DFT results

Compound  Space group  Functional  Result  experimental value
tetragonal zircon BiVO4  I41/amd  r2SCANh  electronic dielectric constant 5.08; lowest zone-centre optical mode frequency 63 cm⁻¹; maximum zone-center phonon frequency with LO-TO splitting 949 cm⁻¹  -
NaBa₄B₃N₆  Im3̄m  r²SCAN  electronic dielectric constant 4.04; lowest zone-centre optical mode frequency 47 cm⁻¹; maximum zone-center phonon frequency with LO-TO splitting 1687 cm⁻¹  -
AgGa₂AsSe₂  I4̄m2  r²SCAN  electronic dielectric constant 9.35  -
wolframite-type ScTaO4  P2/c  HSE  electronic dielectric constant 4.32; lowest zone-centre optical mode frequency 118 cm⁻¹; maximum zone-center phonon frequency with LO-TO splitting 846 cm⁻¹  -
La₄B₆O₁₅  C2/c  r²SCAN  electronic dielectric constant 3.62; lowest zone-centre optical mode frequency 57 cm⁻¹; maximum zone-center phonon frequency with LO-TO splitting 1158 cm⁻¹  -
Hf₃ZrO₈  P1̄  r²SCAN  electronic dielectric constant 4.62; lowest zone-centre optical mode frequency 88 cm⁻¹; maximum zone-center phonon frequency with LO-TO splitting 806 cm⁻¹  -
HfZrO₄  P2₁/c  HSE  electronic dielectric constant 4.21; lowest zone-centre optical mode frequency 95 cm⁻¹; maximum zone-center phonon frequency with LO-TO splitting 795 cm⁻¹  -
Mn2Mo3O8  P63mc  HSE06, on the structure from r2SCAN  electronic dielectric constant 5.96  electronic permittivity = 6.1 (single crystal, in the basal plane, oscillator fit of polarised infrared reflectivity)
Ba₂LaSbO₆  R3̄  HSE  electronic dielectric constant 3.84; lowest zone-centre optical mode frequency 37 cm⁻¹; maximum zone-center phonon frequency with LO-TO splitting 734 cm⁻¹  -
Zr₃SnO₈  P4̄3m  r²SCAN  electronic dielectric constant 5.00; lowest zone-centre optical mode frequency 116 cm⁻¹; maximum zone-center phonon frequency with LO-TO splitting 728 cm⁻¹  -
Co₃Ga₄(PO₄)₆  P1̄  HSE06, on the structure from r2SCAN+U  electronic dielectric constant 3.00  -
SrZrTeO₆  P312  r²SCAN  electronic dielectric constant 3.40; lowest zone-centre optical mode frequency 91 cm⁻¹; maximum zone-center phonon frequency with LO-TO splitting 725 cm⁻¹  -
rock-salt BaO  Fm-3m  HSEsol  electronic dielectric constant 3.73; lowest zone-centre optical mode frequency 106 cm⁻¹; maximum zone-center phonon frequency with LO-TO splitting 418 cm⁻¹  electronic permittivity = 3.83
ScNbO4  C2/c  r²SCAN  electronic dielectric constant 5.16; lowest zone-centre optical mode frequency 124 cm⁻¹; maximum zone-center phonon frequency with LO-TO splitting 851 cm⁻¹  -
Dy3CoO6  Cmc21  HSE06, on the structure from r2SCAN  electronic dielectric constant 4.15  -
Ca₂BiVO₆  Cmc2₁  HSE  electronic dielectric constant 3.58; lowest zone-centre optical mode frequency 73 cm⁻¹; maximum zone-center phonon frequency with LO-TO splitting 896 cm⁻¹  -
GaSiO3  I41/a  r²SCAN  electronic dielectric constant 2.75; lowest zone-centre optical mode frequency -6 cm⁻¹; maximum zone-center phonon frequency with LO-TO splitting 1181 cm⁻¹  -
CaY₂O₄  Fd3̄m  r²SCAN  electronic dielectric constant 3.47; lowest zone-centre optical mode frequency 94 cm⁻¹; maximum zone-center phonon frequency with LO-TO splitting 588 cm⁻¹  -
ZnGa₂SnP₄  I4̄2m  r²SCAN  electronic dielectric constant 9.96; lowest zone-centre optical mode frequency 97 cm⁻¹; maximum zone-center phonon frequency with LO-TO splitting 377 cm⁻¹  -
TlHPO₃  P2₁/c  HSE  electronic dielectric constant 2.91; lowest zone-centre optical mode frequency 20 cm⁻¹; maximum zone-center phonon frequency with LO-TO splitting 2936 cm⁻¹  -
BiTaO₄  P1̄  r²SCAN  electronic dielectric constant 5.61; lowest zone-centre optical mode frequency 46 cm⁻¹; maximum zone-center phonon frequency with LO-TO splitting 910 cm⁻¹  -
Zn₃Te₂Se  Cc  r²SCAN  electronic dielectric constant 7.43  -
Bi14MoO24  P1  r²SCAN  electronic dielectric constant 5.18; lowest zone-centre optical mode frequency 23 cm⁻¹; maximum zone-center phonon frequency with LO-TO splitting 899 cm⁻¹  -
CdMoTeO₆  P4̄2₁m  r²SCAN  electronic dielectric constant 4.46  -